Calculated properties

## LiCa2Zn [No. 123]
DFT-r2SCAN results
cell volume per atom: 28 Å³ per atom

## γ'-molybdenum monocarbide
DFT-r2SCAN results
cell volume per atom: 10 Å³ per atom

## Ti2V3Si [No. 194], no spin
DFT-r2SCAN results
cell volume per atom: 14 Å³ per atom

## Li2ZnO2 [No. 216]
DFT-r2SCAN results
cell volume per atom: 10 Å³ per atom

## V2MoO6 [No. 12]
r2SCAN+U results
cell volume per atom: 10 Å³ per atom

## LiYMo2O8 (lithium yttrium double molybdate) [No. 2]
DFT-r2SCAN results
cell volume per atom: 13 Å³ per atom
expt.: volume 13.00 Å³/atom (diffraction)

## BeHfN2 [I-42d]
r2SCAN+rVV10 results
cell volume per atom: 10 Å³ per atom

## K2AgPdF5 [No. 123]
r2SCAN+rVV10 results
cell volume per atom: 18 Å³ per atom